Simulation summary

- post-perovskite Mn2O3 in Cmcm: DFT (r2SCAN) volume 9.5 Å³ per atom [expt.: Mn2O3 (Ia-3): volume 10.44 Å³/atom (diffraction)]
- SnAu5 in R32, No. 155, +3% isotropic strain within the (0001) plane: DFT (r2SCAN) lattice constant a 5.284 Å, lattice constant c 13.99 Å, density 16.25 g/cm³, mean distance to the nearest neighbour 2.904 Å, shortest distance from Au to its first shell of neighbours 2.898 Å, longest distance from Au to its first shell of neighbours 3.089 Å [expt.: unstrained SnAu5 (ζ', hcp, R32): density 17.08 g/cm³; unstrained SnAu5 (R32): a = 5.092, c = 14.333 Å (diffraction)]
- Au5Sr in P6/mmm, No. 191: SCAN+rVV10 volume 20.6 Å³ per atom [expt.: volume 21.10 Å³/atom (diffraction)]
- Mn2NiS4 in C2/m, No. 12: WC (remark: not the ground state) density of states within about 0.2 eV of the Fermi level 0.715 states/eV per atom, spin polarisation near the Fermi level 9.53 %, largest spin moment on one atom 1.169 μB
- PbSiGe2 in Amm2, No. 38, uniaxial strain ε = +0.8% along [100]: hybrid DFT (HSE06) calculated band gap 0.00 eV
- In2Zn3Se6 in R3, No. 146, +2.25% strain along [11-20], no Poisson relaxation: HSE12 calculated band gap 2.17 eV
- ZnBr2, two-dimensional (2D) nanosheet: DFT (LDA) electron affinity 3.64 eV
- W5Ta2 in C2/m, No. 12: SevenNet-0 (machine-learned potential) volume 16.7 Å³ per atom